Simulation summary

Compound & Space group & Case & Functional & Near-Fermi-level density of states (DOS, window half-width ≈ 0.2 eV) [states/eV per atom] & Spin polarization near the Fermi level [%] & Maximum site-projected spin moment [Bohr magnetons] & experimental value \\
\hline
nickel oxide (NiO) & P4$_2$/mnm & same cell size and shape as ZnO & WC & 0.857 & -74.60 & 1.527 & NiO (Fm-3m): ordered moment 1.94 μB (for Ni, at 2 K, by neutron diffraction, on a powder) \\